First-principles data

Ca2MnTiO6 [I4/m]
functional: r2SCAN+U
linear pressure coefficient of E_g: 32.5 meV/GPa
theoretical bandgap volume deformation potential α_V: -6.28 eV
theoretical direct-gap volume deformation potential a_V: -6.28 eV
d(log moment)/d(log volume): 0.41
modulus of hydrostatic compression: 193 GPa

C16H10CdN6S2 [P-1]
functional: r2SCAN+rVV10
linear pressure coefficient of E_g: 2.9 meV/GPa
theoretical bandgap volume deformation potential α_V: -0.05 eV
theoretical direct-gap volume deformation potential a_V: 0.09 eV
modulus of hydrostatic compression: 15.7 GPa

BaSiB₂Se₆ [#1]
functional: r2SCAN
linear pressure coefficient of E_g: -66.1 meV/GPa
theoretical bandgap volume deformation potential α_V: 2.71 eV
theoretical direct-gap volume deformation potential a_V: 2.67 eV
modulus of hydrostatic compression: 40.9 GPa

ScVO2(SeO3)2 [P21/c]
functional: r2SCAN
linear pressure coefficient of E_g: -2.3 meV/GPa
theoretical bandgap volume deformation potential α_V: 0.09 eV
theoretical direct-gap volume deformation potential a_V: -0.33 eV
modulus of hydrostatic compression: 37.2 GPa

CdAg₂O₄ [#88]
functional: r2SCAN
linear pressure coefficient of E_g: 1.1 meV/GPa
theoretical bandgap volume deformation potential α_V: -0.14 eV
modulus of hydrostatic compression: 123 GPa

Ba₆PN₂F₃ [#12]
functional: r2SCAN+rVV10
linear pressure coefficient of E_g: -37.9 meV/GPa
theoretical bandgap volume deformation potential α_V: 1.60 eV
theoretical direct-gap volume deformation potential a_V: 1.29 eV
modulus of hydrostatic compression: 42.4 GPa

K₂NaCa₂TiSi₇O₂₀H [#2]
functional: r2SCAN
linear pressure coefficient of E_g: 34.3 meV/GPa
theoretical bandgap volume deformation potential α_V: -2.15 eV
theoretical direct-gap volume deformation potential a_V: -2.15 eV
modulus of hydrostatic compression: 62.7 GPa

NbScBa₂S₆ [#166]
functional: r2SCAN
linear pressure coefficient of E_g: -45.5 meV/GPa
theoretical bandgap volume deformation potential α_V: 2.61 eV
theoretical direct-gap volume deformation potential a_V: 2.61 eV
modulus of hydrostatic compression: 57.5 GPa

VCr₂S₄ [#8]
functional: r2SCAN
linear pressure coefficient of E_g: 5.4 meV/GPa
theoretical bandgap volume deformation potential α_V: -0.44 eV
theoretical direct-gap volume deformation potential a_V: -1.07 eV
d(log moment)/d(log volume): 0.58
modulus of hydrostatic compression: 81.5 GPa

TiCl₃ [#144]
functional: r2SCAN+U+rVV10
linear pressure coefficient of E_g: -75.4 meV/GPa
theoretical bandgap volume deformation potential α_V: 1.28 eV
theoretical direct-gap volume deformation potential a_V: 1.35 eV
d(log moment)/d(log volume): 0.08
modulus of hydrostatic compression: 16.9 GPa

Mn₂MgO₄ [#9]
functional: r2SCAN+U
linear pressure coefficient of E_g: 4.6 meV/GPa
theoretical bandgap volume deformation potential α_V: -0.75 eV
theoretical direct-gap volume deformation potential a_V: -0.76 eV
d(log moment)/d(log volume): 0.23
modulus of hydrostatic compression: 164 GPa
observed: Mn2MgO4 (tetragonal spinel, I41/amd): bulk modulus 156 GPa (high-pressure synchrotron powder XRD)

CeSrP₂ [#166]
functional: r2SCAN+rVV10
linear pressure coefficient of E_g: 15.8 meV/GPa
theoretical bandgap volume deformation potential α_V: -1.07 eV
theoretical direct-gap volume deformation potential a_V: -1.30 eV
modulus of hydrostatic compression: 67.7 GPa